Li3AlH6 (lithium aluminum hexahydride) in Pnn2, #34 by DFT (r2SCAN) → calculated band gap 4.5 eV
Ir2Mg2Si in C2/c, #15, no spin by DFT (r2SCAN) → volume 17 Å^3/atom
Ni2BiLaO6 in R3, #146 by r2SCAN+U → density ρ 7.57 g cm⁻³
Fe4F13 in C2/m, #12 by r2SCAN+U → volume 13 Å^3/atom
PbCs in C2/c, #15 by DFT (PBE) → volume 53 Å^3/atom
Cd2Rh2Sc5Li3 in F-43m, #216, no spin by DFT (r2SCAN) → volume 21 Å^3/atom
Pt3Pd4Na2S8 in Immm, #71, gap: HSE06, wavelength: 2000, thickness: 500 by r2SCAN+rVV10 with independent particles and HSE06's gap → ε_∞ (IPA) 10.56
Re3WNb2RbTe6 in Pm, #6 by DFT (r2SCAN) → ΔE_f -0.4 eV per atom
LaF3 (lanthanum fluoride) in P-3c1, #165 by DFT (r2SCAN) → volume 14 Å^3/atom; vs measured: volume = 13.69 Å³/atom (diffraction)
CaSi2 in I41/amd by DFT (r2SCAN) → ΔE_f -0.4 eV per atom; vs measured: CaSi2 (C12, R-3m): formation enthalpy = -151 kJ/mol, or -0.522 eV/atom (298 K)
SeOBr2 (selenium oxybromide) in Cm, #8 by hybrid DFT (HSE06) → calculated band gap 3.2 eV
Cs2SF6 in Pc, #7 by DFT (r2SCAN) → density ρ 3.55 g cm⁻³, formation energy ΔE_cp relative to the most competing phases 23 meV per atom, E_coh per atom 3.34 eV per atom